Simulation summary

## La2VNiO6 in R-3, +1% biaxial strain in the (0001) plane
MS-B86bl results
remark: not the ground state
maximum local spin moment: 1.607 μ_B

## KNiGaF₆ in P312
PBEsol+U results
maximum local spin moment: 1.860 μ_B

## CrOCl (chromium(III) oxide chloride), freestanding sheet, +1% uniaxial strain in its plane, at right angles to a shortest lattice vector, other dimensions held
LAK results
maximum local spin moment: 2.912 μ_B

## Cu₂Zn₂F₇ in C2/m
DFT-HSE06 results
maximum local spin moment: 0.442 μ_B

## Pu₂O₃ (plutonium(III) oxide) in P3̄m1, +1.2% uniaxial strain along [11-20]
DFT-r2SCAN results
maximum local spin moment: 4.330 μ_B
ΔE vs. the undeformed cell: 0.833 meV per atom
tension-positive uniaxial stress: 1.579 GPa
experiment: unstrained Pu2O3 (P-3m1): ordered moment 0.6 μB (powder, for Pu, neutron diffraction below the Neel temperature of 19 K)

## CsVAs₂O₇ in C2, +4.5% biaxial strain in the (010) plane
CAM-B3LYP results
maximum local spin moment: 1.865 μ_B

## spinel CuCr₂Te₄, spins up-up-down-down
HSE12s results
maximum local spin moment: 3.283 μ_B
experiment: CuCr2Te4 (spinel, Fd-3m): ordered moment 1.982 μB (for Cr, 298 K, B site)

## ordered Ba₀.₅Sr₀.₅RuO₃ in Imm2, +1.5% uniaxial strain along [001]
DFT-HSE06 results
maximum local spin moment: 1.417 μ_B

## CsNpAgS₃ in Cmcm
DFT-r2SCAN results
maximum local spin moment: 3.173 μ_B

## LaMnSbO₆ in P312, +2% biaxial strain in the (0001) plane
AM05 results
maximum local spin moment: 2.591 μ_B

## CaTiCl₅ in C2/c
DFT-r2SCAN results
maximum local spin moment: 0.867 μ_B

## C₁₀H₂₄N₂NiO₆ in C2, at 1 GPa
DFT-HSE06 results
maximum local spin moment: 1.739 μ_B

## Ca₂MnS₃ in P3̄m1
DD-PBE0 results
remark: not the ground state
maximum local spin moment: 4.462 μ_B

## Rb₂UF₆ (dirubidium uranium hexafluoride) in P6̄2m
DFT-HSE06 results
maximum local spin moment: 1.967 μ_B

## MgMoF₆ in P3̄1c, -1.6% biaxial strain in the (0001) plane
DFT-HSE06 results
maximum local spin moment: 1.294 μ_B
ΔE vs. the undeformed cell: 1.148 meV per atom
mean biaxial stress (tension positive): -0.887 GPa

## Mg₄NiO₅ in C2/m, spins parallel
DD-RSH-CAM results
maximum local spin moment: 1.813 μ_B

## SnTa2TiO8 in P2/m, at 7.5 GPa
DFT-HSE06 results
maximum local spin moment: 0.887 μ_B

## KNp₂Te₆ in Immm, +3% biaxial strain in the (001) plane
vdW-DF2 results
remark: doubtful: the k-mesh, or the interpolation on it, may be too coarse
maximum local spin moment: 3.451 μ_B

## thortveitite-type manganese(II) pyrovanadate
r2SCAN+SOC results
maximum local spin moment: 4.479 μ_B
maximum absolute local orbital moment: 0.002 μ_B
experiment: Mn2V2O7 (alpha, triclinic, P-1): ordered moment 5.19 μB (single crystal, for Mn, 4 K, single-crystal neutron diffraction refinement)

## MgV₂O₅ in Cmcm, +3.38% shear strain between [001] and [100]
LAK results
maximum local spin moment: 1.031 μ_B

## Fe₃Sn in P6₃/mmc, +1% uniaxial strain along [1-100]
HISS results
remark: doubtful: the cells may be in different spin or electronic states, so their differences needn't come from the stated change
maximum local spin moment: 3.014 μ_B
experiment: unstrained Fe3Sn (D0_19, P63/mmc): ordered moment 2.27 μB (for Fe, 77 K)

## Mo₃VSe₃Te₅ in P3m1
DFT-HSE06 results
maximum local spin moment: 1.394 μ_B

## MnN₂Se₂ in C2/m, spins parallel
HSE12 results
maximum local spin moment: 3.741 μ_B

## MgRuO₄ in I4₁/amd
DFT-PBEsol results
maximum local spin moment: 0.867 μ_B
median photon energy of the optical transitions: 0.960 eV